Simulation summary

We ran LAK on a sheet of Bi2Se2Te (two layers, parallel, Se over Bi) and found that its theoretical minimum direct band gap is 1.381 eV. When orthorhombic CdMg₂AsP [Pmm2, No. 25] (1 + 1 superlattice) is calculated with GGA-PBEsol, the volume per atom is 20.3 Å^3/atom. When a sheet of GaS (two layers, turned 180°, S over a hollow) is calculated with r²SCAN+D3(BJ), the length of lattice vector a is 3.576 Å, the nearest-neighbor distance averaged over all atoms is 2.327 Å, the geometric thickness (center to center of the outermost atoms) is 12.36 Å and the center-to-center interlayer distance is 7.779 Å. We ran GGA-PBE on BaZnNF [P4/nmm] and found that its volume per atom is 16.6 Å^3/atom. When Zn2STe [P-4m2] is calculated with SevenNet-l3i5 (machine-learned potential), the volume per atom is 24.8 Å^3/atom. We ran r²SCAN+D3(BJ) on triclinic SnHfCl₈ [P1̄, No. 2] (2 + 2 superlattice) (remark: doubtful) and found that its hole effective mass (harmonic mean over directions) is 2.019 m_0. We ran optB86b-vdW on a two-dimensional structure of SnSSe (two layers, turned 180°, S over Se) and found that its theoretical electronic band gap is 0.51 eV. When MoAlN2 [P3m1] is calculated with LDA, the enthalpy of formation is -0.95 eV per atom. When L10 FePt [P4/mmm, No. 123] is calculated with RPBE, the electronic density of states near the Fermi level (within about 0.4 eV) is 0.723 states/eV per atom, the spin polarization P close to the Fermi level is -42.22 % and the highest spin magnetic moment among all atomic sites is 2.954 Bohr magnetons. Measurements on it find an ordered moment of 2.8 μB (for Fe, by neutron diffraction, on a bulk sample). When WGeSi [I4mm] is calculated with PBE+SOC, the electronic density of states near the Fermi level (within about 0.4 eV) is 0.195 states/eV per atom. We ran LDA on Mn2CuCoSnGe [P-6m2] (1 + 1 superlattice) and found that its theoretical electronic band gap is 0.00 eV. When orthorhombic AgCoEuBaAs₂ [Pmm2, No. 25] (1 + 1 superlattice) is calculated with MACE-MPA-0 (machine-learned potential), the enthalpy of formation is -0.61 eV per atom. When a two-dimensional structure of Pt₂SeTe (two layers, turned 180°, Se over Pt) is calculated with LDA, the electronic density of states near the Fermi level (within about 0.2 eV) is 0.531 states/eV per atom. When monoclinic Nb₂Ta₂AsP₃ [Cm, No. 8] (1 + 1 superlattice) is calculated with GGA-PBE, the crystallographic density Dx is 9.079 g/cm^3, the nearest-neighbor distance averaged over all atoms is 2.548 Å, the length of lattice vector a is 11.99 Å, the length of lattice vector b is 3.365 Å, the c-axis length is 6.765 Å and the angle between the a and c axes of the conventional cell is 106.4 degrees. When monoclinic GaAlSc₂N₄ [Cm, No. 8] (1 + 1 superlattice) is calculated with SevenNet-0 (machine-learned potential), the bulk modulus B0 is 214 GPa. When a sheet of Cr2Se2Te (two layers, turned 180°, Te over Cr) is calculated with r²SCAN+rVV10, the highest spin magnetic moment among all atomic sites is 3.255 Bohr magnetons. We ran GGA-PBE on trigonal AlIn₂BN₄ [P3m1, No. 156] (1 + 1 superlattice) and found that its crystallographic density Dx is 5.563 g/cm^3, its nearest-neighbor distance averaged over all atoms is 1.841 Å, its length of lattice vector a is 3.228 Å, its c-axis length is 10.70 Å, its Al–neighbour distance averaged over the 4 closest atoms is 1.936 Å and its B–neighbour distance averaged over the 4 closest atoms is 1.820 Å. We ran PET-OMat-S (machine-learned potential) on orthorhombic Nb₂ZrHfN₄ [Pmc2₁, No. 26] (2 + 2 superlattice) and found that its volume per atom is 11.4 Å^3/atom. We ran GGA-PBEsol on monoclinic PtTiSiGe [P2₁, No. 4] (2 + 2 superlattice) and found that its crystallographic density Dx is 9.122 g/cm^3, its nearest-neighbor distance averaged over all atoms is 2.521 Å, its length of lattice vector a is 5.528 Å, its length of lattice vector b is 6.248 Å, its c-axis length is 7.245 Å and its angle between the a and c axes of the conventional cell is 90.07 degrees. We ran SCAN on monoclinic Pd₂Ni₂SiGe₃ [Pm, No. 6] (2 + 2 superlattice) (remark: doubtful: it includes the strain energy of another functional's geometry) and found that its enthalpy of formation is -0.45 eV per atom. We ran rigid-ion Morse (force field) on BaSrTi2O6 [P4mm] (2 + 2 superlattice) (remark: doubtful) and found that its volume per atom is 12.5 Å^3/atom. We ran revPBE on bcc Fe [Im3̄m, No. 229] and found that its electronic density of states near the Fermi level (within about 0.4 eV) is 0.902 states/eV per atom, its spin polarization P close to the Fermi level is 37.48 % and its highest spin magnetic moment among all atomic sites is 2.170 Bohr magnetons. In experiments on Fe (Im-3m), the ordered moment is 2.18 μB (for Fe, spin moment, 3d plus 4s, neutron diffraction). When trigonal NbTaSeSTe₂ [P3m1, No. 156] (2 + 2 superlattice) is calculated with rev-vdW-DF2 (remark: doubtful: the average over energy may be far from the value at the Fermi level itself, and can even change the other way), the electronic density of states near the Fermi level (within about 0.4 eV) is 0.761 states/eV per atom. When a two-dimensional structure of MnS₂ is calculated with r²SCAN (remark: not the ground state), the net magnetic moment μ is 1.00 μB per atom.